Calculated properties

At the r²SCAN level, ScB12 [Fm-3m] (at 1.5 GPa) shows a mean atomic volume of 8 A^3/atom. Experimentally, ScB12 (Fm-3m) at ambient pressure has a volume of 7.80 Å³/atom (diffraction).
At the PBEsol level, C2GaW3 [P6_3/mmc, #194] (at 4 GPa) shows a mean atomic volume of 12 A^3/atom.
According to PBEsol, O2Si [Cc, #9] has a theoretical smallest direct gap of 5.604 eV. Measurements on O2Si (P42/mnm) find an optical gap of 8.75 eV (single crystal, 290 K, optical absorption threshold).
At the PBEsol level, CoGeLa2Si [Cm, #8] (-0.8% uniaxial strain parallel to [100]) shows a mean atomic volume of 22 A^3/atom.